Computed values

GdAgGe (P-62m, no. 189) by LDA → cell length a 7.003 Å, unit-cell edge length c 4.167 Å; vs experiment: a = 7.154, c = 4.237 Å (single crystal, single-crystal X-ray diffraction)
dipotassium tetracyanozincate (K2Zn(CN)4) (Fd-3m, no. 227) by B3LYP → bulk modulus B_0 17 GPa
spinel nickel(II) chromite (Fd-3m, no. 227) by vdW-DF2 → ΔE_f -1.94 eV per atom; vs experiment: formation enthalpy -1375.7 kJ/mol (cubic, 298 K)
cadmium(II) telluride (CdTe) by optB88-vdW → calculated electronic band gap 0.48 eV; vs experiment: band gap 1.56 eV (zincblende, 300 K)
CsGdZnTe3 (Cmcm, no. 63) by rev-vdW-DF2 → calculated minimum direct band gap 0.87 eV; vs experiment: optical gap 2.13 eV (at an unstated temperature, by optical absorption, on a single crystal)
CeCo3B2 (P6/mmm, no. 191) by LDA → ΔE_f -0.57 eV per atom
fluorite CdF2 (Fm-3m) by BEEF-vdW → bulk modulus B_0 85 GPa; vs experiment: bulk modulus 106 GPa
CeNiC2 (Amm2, no. 38) by r²SCAN → V/N 13.2 Å³/atom
filled skutterudite PrFe4P12 by GGA-PBEsol → bulk modulus B_0 174 GPa
berthierite (FeSb2S4) by r²SCAN → cell length a 11.583 Å, unit-cell parameter b 3.754 Å, unit-cell edge length c 14.398 Å; vs experiment: a = 11.385, b = 3.765, c = 14.147 Å (orthorhombic berthierite, Pnma setting, powder XRD, on the paper's own axes)
TbIG (Tb3Fe5O12) (Ia-3d, no. 230) by BEEF-vdW → cell length a 12.518 Å; vs experiment: a = 12.434 Å (garnet, 290 K, neutron powder diffraction)
tetragonal thallium indium telluride (I4/mcm, no. 140) by LDA → cell length a 8.287 Å, unit-cell edge length c 7.045 Å; vs experiment: a = 8.494 Å
LaRh (Cmcm, no. 63) by GGA-PBE → cell length a 3.994 Å, unit-cell parameter b 11.410 Å, unit-cell edge length c 4.197 Å
Fe2Ge3 (P-4c2, no. 116) by B3LYP → cell length a 5.776 Å, unit-cell edge length c 9.302 Å; vs experiment: a = 5.585, c = 8.94 Å
LiYF4 (I41/a) by HSE06 → ΔE_f -3.94 eV per atom
KSi2P3 (C2/c, no. 15) by r²SCAN → binding energy per atom relative to free atoms 3.83 eV per atom
CsCl-type caesium iodide (Pm-3m, no. 221) by r²SCAN → shear modulus of a randomly oriented polycrystal 7.45 GPa, polycrystalline elastic modulus E 18.6 GPa, effective isotropic Poisson ratio 0.246, c11 24.2 GPa, c12 6.2 GPa, c13 6.2 GPa; vs experiment: shear modulus 7.3 GPa (CsCl type), Young's modulus 18 GPa, Poisson's ratio 0.27 (cubic, 293 K, polycrystalline average calculated from single-crystal elastic data), C11 24.52 GPa (single crystal, 300 K), C12 6.7 GPa (300 K)
NaBaP3O9 (P212121, no. 19), r²SCAN-relaxed geometry by B3LYP → calculated minimum direct band gap 7.74 eV
rock-salt rubidium hydride by r2SCAN+D3 → V/N 26.3 Å³/atom; vs experiment: volume 27.50 Å³/atom (diffraction)
fcc elemental lead by SCAN → shear modulus of a randomly oriented polycrystal 11.3 GPa, polycrystalline elastic modulus E 31.4 GPa, effective isotropic Poisson ratio 0.385, c11 53.0 GPa, c12 42.0 GPa, c13 42.0 GPa; vs experiment: shear modulus 5.59 GPa (fcc), Young's modulus 16 GPa (fcc, 298 K), Poisson's ratio 0.43 (298 K), C11 48 GPa (fcc, single crystal), C12 42.3 GPa (at room temperature, on a single crystal)
BaMn2P2 (I4/mmm, no. 139) by rVV10 → speed of sound for longitudinal waves 5.22 km/s, transverse acoustic velocity 2.93 km/s, Debye characteristic temperature 361 K; vs experiment: Debye temperature 348 K (ThCr2Si2-type tetragonal, single crystal, calorimetric, low-temperature heat capacity)
villiaumite (sodium fluoride), r²SCAN-relaxed geometry by r2SCAN0 → calculated minimum direct band gap 9.92 eV; vs experiment: band gap 11.5 eV
green phase BaTm2CuO5 by RPBE (remark: 4f levels left out) → calculated electronic band gap 0.87 eV
Fe2As (P4/nmm) by PBE0 → site-resolved spin magnetic moment of Fe 3.14 μB; vs experiment: ordered moment 2.05 μB (for Fe, on the Fe site with the larger moment)
silver indium ditelluride (AgInTe2) (I-42d, no. 122) by HSE06 → cell length a 6.531 Å, unit-cell edge length c 12.829 Å; vs experiment: a = 6.43, c = 12.64 Å (chalcopyrite, polycrystal, X-ray powder diffraction)
orthorhombic perovskite sodium trifluoromanganate by BEEF-vdW → V/N 13.6 Å³/atom; vs experiment: volume 12.76 Å³/atom (diffraction)
MgO (Fm-3m) by PBE0 → calculated minimum direct band gap 7.30 eV; vs experiment: band gap 7.6 eV
silicon hexaboride (SiB6) (Pm-3m, no. 221) by rev-vdW-DF2 (remark: from a calculation that gave no moduli) → c11 406 GPa, c12 24.0 GPa, c13 24.0 GPa, c33 406 GPa, c44 -8.4 GPa, c66 -8.4 GPa
mohite (dicopper tin trisulfide) by vdW-DF3-opt2 → ΔE_f -0.38 eV per atom; vs experiment: formation enthalpy -264 kJ/mol (from its formation enthalpy from sulphides)
powellite (calcium molybdenum oxide) by r²SCAN → binding energy per atom relative to free atoms 5.92 eV per atom
Sc2Al (P63/mmc, no. 194) by r2SCANh → total magnetic moment per atom 0.26 μB/atom
Nd10OSe14 (I41/acd, no. 142) by RPBE → V/N 26.7 Å³/atom; vs experiment: volume 25.10 Å³/atom (293 K, diffraction)